r²SCAN gives La4AuTe3 (Pm-3m) a ρ$_{calc}$ of 7.05 g cm⁻³, a crystal binding energy relative to isolated atoms of 4.79 eV per atom and a D(E$_F$) of 0.83 per eV per atom. r²SCAN predicts that a (111)-oriented surface of D022 NbNi$_3$ (spin-restricted) has a work function of 4.40 eV. Experiment gives BaP4Te2 (Pnma) a volume of 27.01 Å³/atom (diffraction). r2SCAN+rVV10 gives BaP$_4$Te$_2$ (Pnma, no. 62) a volume of 27.3 Å³ per atom. r²SCAN gives Ba$_3$In$_3$N$_5$ (C2/c, no. 15) a volume of 20.2 Å³ per atom. r²SCAN predicts that SrTaF$_7$ (P2$_1$/m, no. 11) has a bulk modulus K of 59 GPa. r2SCAN+rVV10 predicts that SrAu2GeSe4 (I222) has a bulk modulus K of 33 GPa. r²SCAN gives Th$_4$B$_2$C$_4$O (C2/m, no. 12) a ΔE$_f$ of -1.04 eV per atom. r²SCAN gives a (0001)-oriented surface of Zr$_3$InC$_2$ MAX phase a surface energy per unit area of 1.72 J/m². r2SCAN+U predicts that Na$_2$LiMn(CO$_3$)(PO$_4$) (P1, no. 1) has a net spin moment of 0.00 μ_B/atom. r²SCAN predicts that Ba$_2$LaMn$_2$O$_7$ (I4/mmm, no. 139) has a ρ$_{calc}$ of 6.55 g cm⁻³, a signed distance to the hull of all other phases (positive above) of -2 meV atom⁻¹, a crystal binding energy relative to isolated atoms of 5.71 eV per atom and a D(E$_F$) of 0.05 per eV per atom. r²SCAN gives BeGeP$_2$ (I$\bar{4}$2d, no. 122) a calculated Kane energy at the minimum direct band gap of 0.00 eV. r²SCAN gives TiCd (P4/nmm, no. 129) a square root of the Fermi-surface average of v_F² of 4.57 10⁵ m/s, a ħω_p,a of 4.41 eV, a plasma frequency ω$_p$ along b of 4.41 eV and a plasma frequency for light polarized along c of 3.78 eV. Experiment gives MgTiO3 (R-3) a volume of 10.26 Å³/atom (diffraction). a learned potential, at 300 K with vibrations, on a structure that the potential relaxed and DFT didn't predicts that ilmenite magnesium titanate has a volume at 300 K from a machine-learned potential including vibrational effects of 10.26 Å³ per atom. r²SCAN predicts that ternary skutterudite Rh$_2$Ge$_3$Se$_3$ (temperature: 600, carriers: holes, doping: 19) has an AMSET p-type PF_best/PF_worst at 600 K and the optimal doping for the best axis of 1.0, a p-type zT_max at 600 K for an assumed κ$_{lat}$ of 0.45, a deformation potential E$_{def}$ of the valence band of 2.9 eV, an AMSET input high-frequency relative permittivity of 16.0, an AMSET input static dielectric constant ε$_0$ of 22.0 and an effective polar optical phonon energy of 26 meV. r²SCAN gives a (110)-oriented surface of YTi$_2$N$_3$ (I4/mmm, no. 139) a work function of 2.06 eV. r²SCAN predicts that a (10$\bar{1}$0)-oriented surface of BaRh$_3$Ga$_2$ (P6/mmm, no. 191) has a surface energy per unit area of 1.40 J/m².